Simulation summary

B2 FeAl, at 2.5 GPa; MEAM (force field); atomic volume: 12 Å^3/atom [experiment: FeAl (Pm-3m) at ambient pressure: volume = 12.32 Å³/atom (diffraction)]